galena (PbS) (Fm-3m), +3% uniaxial strain along [110]; r2SCAN+rVV10; volume: 26.5 Å³/atom [experiment: unstrained PbS (Fm-3m): volume = 25.98 Å³/atom (200 K, diffraction)]
CaInP (P3m1); PET-OMAD-S (machine-learned potential); volume: 25.1 Å³/atom
InGa3Ge4O14 (R-3m); DFT (r2SCAN); volume: 9.8 Å³/atom
MoNi₂ (Cmcm); r2SCAN+rVV10; volume: 11.9 Å³/atom
MgBe₂Se₃ (Cc); PET-OMat-S (machine-learned potential); volume: 20.2 Å³/atom
rock-salt SrSe (Fm3̄m); DFT (PBEsol); volume: 29.7 Å³/atom [experiment: volume = 30.23 Å³/atom (diffraction)]
BaPtZnIn (R3m), -0.75% uniaxial strain along [0001]; HSE12s+SOC; volume: 26.8 Å³/atom
BaLaPd₆Au₄ (Immm); HISS; volume: 20.1 Å³/atom
MgZnPb2Br8 (C2/m), -4.5% uniaxial strain along [010]; r2SCAN+D3(BJ); volume: 29.8 Å³/atom
Sr2Mg2SiGe (P4mm), -0.75% uniaxial strain along [110]; DFT (PBEsol); volume: 25.2 Å³/atom
KAgAlF₆ (C2); SOGGA; volume: 15.8 Å³/atom
alpha-BeO; rMS-RPBEl; volume: 7.1 Å³/atom [experiment: volume = 6.90 Å³/atom (diffraction)]
Li5Pt (P-62m); DFT (r2SCAN); volume: 15.2 Å³/atom
SrCuBi (P6̄m2); DFT (PBEsol); volume: 27.2 Å³/atom
Cd2Zn3SSe4 (R3m), -1.5% biaxial strain in the (11-20) plane; DFT (PBEsol); volume: 23.5 Å³/atom
RbRhSe₂ (R3m); rev-vdW-DF2; volume: 24.1 Å³/atom
BaAgSi₃ (I4mm); hybrid DFT (HSE06); volume: 20.9 Å³/atom
chalcopyrite MgGeP₂; DFT (LDA); volume: 21.5 Å³/atom
Co₂IrSi₃ (P4/mmm); DFT (PBEsol); volume: 11.3 Å³/atom
TiPtAl (P6₃/mmc), +2.4% uniaxial strain along [11-20]; DFT (r2SCAN); volume: 15.4 Å³/atom
NbFe5 (F-43m), at 6 GPa; DFT (r2SCAN); volume: 12.5 Å³/atom
L12 TiPd₃, -0.75% biaxial strain in the (111) plane; DFT (r2SCAN); volume: 14.6 Å³/atom [experiment: unstrained TiPd3 (Pm-3m): volume = 13.94 Å³/atom (diffraction)]
Ni₂InSb (P6̄m2); PET-OMat-S (machine-learned potential); volume: 17.4 Å³/atom
PdNiGe (P4/nmm), +1.5% uniaxial strain along [110]; DFT (r2SCAN); volume: 13.6 Å³/atom